Calculated properties

According to r²SCAN, Sc3Mg2In (space group P-3m1) has a logarithmic moment ω_log of the Eliashberg spectral function at the r2SCAN level of 16.8 meV and a r2SCAN product λ⟨ω²⟩ of EPC constant and mean square phonon frequency of 95 meV².

At the r2SCAN+rVV10 level, hexagonal BeSrSi (space group P-6m2, hexagonal) shows a mass density of 3.22 g/cc, a formation energy ΔE_cp relative to the most competing phases of 55 meV atom⁻¹, an atomisation energy per atom of 3.88 eV/atom and a density of states at the Fermi level of 0.32 per eV per atom.

According to r2SCAN+rVV10 with independent particles and r2SCAN+rVV10's gap, cubic K2RbAs (space group Fm-3m, cubic) has an ion-clamped dielectric constant within the independent-particle approximation (IPA) of 6.21 and a spread in the absorption edge across light polarizations of 0.00 eV.

According to HSE06, tetragonal HgTlI (space group P4/nmm, tetragonal) has a volume per atom of 46.5 Å^3/atom.

At the r2SCAN+rVV10, averaged at 300 K level, Hg3Te2Cl2 (space group I213) shows an average hole effective mass of 2.24 m_0.

At the HSE06 level, rhombohedral GaTl2NaF6 (space group R-3m, rhombohedral) shows a theoretical band gap of 6.02 eV.

According to r2SCAN+D4, trigonal Cd2LiBr2Cl3 (space group P3m1, trigonal) has a lowest Γ-point optical vibrational wavenumber of 17 cm⁻¹, a highest zone-centre vibrational frequency including the LO shift of 453 cm⁻¹ and a lowest principal static relative permittivity of 6.74.

According to r2SCAN+rVV10, trigonal Cd2SrP2 (space group P-3m1, trigonal) has a volume per atom of 23.6 Å^3/atom.

According to r2SCAN+D4, trigonal Ge2Sb2Te5 has a conduction-band density of states effective mass of 0.89 m_0, a minimum CB to CB+1 separation ΔE_min around the CBM of 0.00 eV, a lightest principal electron mass of 0.13 m_0, an electron effective mass in the heaviest direction of 0.53 m_0, an energy of the next band above the CBM at the same k-point, relative to the CBM of 0.37 eV and a hole DOS mass of 0.14 m_0.

According to PBEsol, rhombohedral TbLiNa2Cl6 (space group R3, rhombohedral) (remark: 4f moments left out) has a total magnetic moment per atom of 0.00 Bohr magnetons per atom.

At the PBEsol level, cubic IrRhSc2 (space group Fm-3m, cubic) shows a minimum eigenvalue of the electron-phonon resistivity tensor ρ_e-ph at 300 K of 4.73 μΩ-cm, an electrical resistivity anisotropy ratio (max/min) of 1.00, a phonon-limited electrical resistivity at 77 K from the Ziman formula of 0.67 μΩ-cm, a temperature coefficient of the phonon-limited resistivity at 300 K of 0.37 % per K, a Drude transport lifetime τ_tr at T = 300 K of 70.1 fs and a Drude plasma frequency ω_p from PBEsol of 3.84 eV.

According to r2SCAN+rVV10, tetragonal CuCaF4 (space group I4/mcm, tetragonal) has a heat of formation of -3.09 eV/atom.

At the r2SCAN+rVV10 level, trigonal LiAs2O3I (space group P321, trigonal) shows a total magnetic moment per atom of 0.00 Bohr magnetons per atom.

According to r2SCAN+rVV10, tetragonal BiSrBa (space group I4/mmm, tetragonal) has a mass density of 5.72 g/cc, a formation energy ΔE_cp relative to the most competing phases of -14 meV atom⁻¹, an atomisation energy per atom of 3.26 eV/atom and a density of states at the Fermi level of 0.21 per eV per atom.

According to r²SCAN, CuGaGe2P4 (space group Pc) has a volume per atom of 19.4 Å^3/atom.

At the HSE06+D3 level, C4H2N2S2 (space group P-1) shows a theoretical band gap of 4.32 eV.

At the PBEsol level, orthorhombic TaBeNaO4 (space group Pnma, orthorhombic) (remark: without LO-TO splitting) shows a highest Γ-point phonon frequency of 1011 cm⁻¹.

At the r²SCAN level, hexagonal Sn3Nb2Sc3B (space group P6_3/mcm, hexagonal) shows a theoretical band gap of 0.00 eV.

According to r²SCAN, tetragonal InThLa2 (space group P4/mmm, tetragonal) has an intrinsic resistivity at 300 K of 127.2 μΩ-cm.

At the r2SCAN+rVV10 level, monoclinic SiO2 (space group C2/m, monoclinic) shows a heat of formation of -3.03 eV/atom. Experimentally, SiO2 (P3221) has a formation enthalpy of -910.6 kJ/mol, or -3.146 eV/atom (298.15 K, CODATA key value).

At the r2SCAN+rVV10 level, orthorhombic In3P2SI (space group Pmn2_1, orthorhombic) shows a volume per atom of 28.9 Å^3/atom.

According to PBEsol, for the best-conducting or the mean polarisation, cubic Zn6PtGe (space group Fm-3m, cubic) (wavelength: 532, thickness: 10) has an energy of the first plasmon for the polarisation of highest conductivity or averaged over polarisations of 14.26 eV.

At the r2SCAN+rVV10 level, Ge2TeSe (space group P21/m) shows a mass density of 5.60 g/cc, a formation energy ΔE_cp relative to the most competing phases of 58 meV atom⁻¹ and an atomisation energy per atom of 3.43 eV/atom.

At the r²SCAN level, LaGa2 (space group P6/mmm) shows a heat of formation of -0.81 eV/atom. Measurements on it find a formation enthalpy of -207.6 kJ/mol (298 K, direct synthesis calorimetry).

At the derived from HSE06 and from r2SCAN's bands fitted to HSE06's (with spin-orbit coupling) level, rhombohedral HgCaO2 (space group R-3m, rhombohedral) (temperature: 300, bands: hse06, carriers: holes, doping: 19) shows a theoretical E_g^SOC of 3.79 eV.

According to r²SCAN, orthorhombic PtLuSi (space group Pnma, orthorhombic) has a mass density of 12.44 g/cc, a formation energy ΔE_cp relative to the most competing phases of -44 meV atom⁻¹, an atomisation energy per atom of 6.16 eV/atom and a density of states at the Fermi level of 0.35 per eV per atom.

At the r²SCAN level, cubic Be3Re (space group Pm-3m, cubic) shows a theoretical band gap of 0.00 eV.

According to r2SCAN+rVV10, monoclinic MoTeO5 (space group P2_1, monoclinic) has a mass density of 4.92 g/cc, a formation energy ΔE_cp relative to the most competing phases of 23 meV atom⁻¹ and an atomisation energy per atom of 4.91 eV/atom.

At the r2SCAN+rVV10 with independent particles and r2SCAN+rVV10's gap, where absorption reaches 1 per μm level, rhombohedral SnCaNa5Sb (space group R3m, rhombohedral) (remark: by direct transitions alone, 0.26 eV above the indirect gap) shows an E(α = 1 μm⁻¹) of 0.76 eV.

At the r²SCAN level, orthorhombic Pd2Na2O3 (space group Imm2, orthorhombic) shows a theoretical direct band gap of 1.37 eV.

According to HSE06, monoclinic Na3SH3Se2 (space group Cm, monoclinic) has a theoretical band gap of 3.83 eV.

According to r2SCAN, an upper bound, rhombohedral NbBiSr2O6 (space group R3, rhombohedral) has a stabilisation energy of the polar phase relative to the non-polar reference of 18.8 meV atom⁻¹ and a polarization switching barrier of 39.5 meV atom⁻¹.